Calculated properties

We ran SG4 on K$_{2}$CuBr (Cmcm) and found that its softest optical mode frequency at q = 0 (negative if unstable) is 28.62 cm⁻¹. When VInAsF$_{6}$ (P3) (in the VInSbF$_{6}$ lattice) is calculated with optB88-vdW+U, the maximum site-projected spin moment is 2.748 Bohr magnetons. We ran PBEsol on BiGaO$_{3}$ (Cm) (pressure: 3 GPa) and found that its softest optical mode frequency at q = 0 (negative if unstable) is 63.47 cm⁻¹, its mean clamped-ion dielectric constant is 5.851 and its directionally averaged long-wavelength refractive index is 2.419. We ran PBEsol on SrLaGa$_{2}$ (Amm2) (remark: without LO-TO splitting) and found that its highest Γ-point phonon frequency is 184 cm⁻¹. When SrCa$_{3}$Ag$_{6}$Ga$_{2}$ (R3m) is calculated with HSE06, the average volume per atom is 23 Å3/atom. We ran HSE06 on MgHfAgZn (F-43m) and found that its bulk modulus K is 94 GPa. We ran LDA on GaAl$_{2}$P$_{2}$Sb (Imm2) and found that its longitudinal acoustic velocity (polycrystalline average) is 5.905 km s⁻¹, its transverse wave speed c$_{T}$ in a polycrystalline solid is 3.296 km s⁻¹ and its elastic Debye temperature θ$_{D}$ is 387.1 K. We ran PET-OMat-S (machine-learned potential) on SnSi4C (Imm2) and found that its elastic Debye temperature θ$_{D}$ is 461.8 K. When Al$_{6}$PSb$_{5}$ (Pmm2) is calculated with PET-OMat-S (machine-learned potential), the Voigt–Reuss–Hill shear modulus is 30.06 GPa, the modulus of elasticity (Hill average) is 75.63 GPa, the Hill-averaged Poisson ratio is 0.258, the Vickers hardness H$_{V}$ from an empirical formula is 4.539 GPa, the longitudinal acoustic velocity (polycrystalline average) is 4.860 km s⁻¹ and the transverse wave speed c$_{T}$ in a polycrystalline solid is 2.775 km s⁻¹. When Ba$_{2}$O (P4/nmm) is calculated with PBEsol, the unit-cell parameter c is 9.258 Å and the density ρ is 4.082 g/cc. We ran OFR2 on Nb$_{6}$PtGa (Pm-3) (in the Mo$_{6}$PtGa lattice) and found that its DOS near E$_{F}$ (about ±0.2 eV) is 1.394 states/eV per atom. Experiment gives unstrained V3Sn (Pm-3n) a volume of 14.99 Å³/atom (diffraction). When A15 V$_{3}$Sn (Pm-3n) (uniaxial [110] strain of -1.5%) is calculated with PBEsol, the average volume per atom is 15 Å3/atom. When MgCd$_{2}$S$_{3}$ (P-3m1) ((0001) plane strained biaxially by +4.5%, remaining dimensions unchanged) is calculated with r²SCAN, the softest optical mode frequency at q = 0 (negative if unstable) is 43.92 cm⁻¹, the mean clamped-ion dielectric constant is 6.777 and the directionally averaged long-wavelength refractive index is 2.603. When InGa$_{3}$AlN$_{5}$ (R3m) (-1.6% (0001) biaxial strain) is calculated with PET-OMat-S (machine-learned potential), the strain energy per atom is 7.359 meV atom⁻¹ and the direction-averaged in-plane stress σ$_{ip}$ (positive for tension) is -6.120 GPa. Experimentally, unstrained SiS2 (I-42d) has a volume of 21.34 Å³/atom (diffraction). We ran rev-vdW-DF2 on CdI2-type silicon(IV) sulfide (uniaxial [11-20] strain of +2.25%) and found that its average volume per atom is 19 Å3/atom. When BaYBS$_{4}$ (C2/m) is calculated with r²SCAN, the total (electronic + ionic) dielectric constant is 24.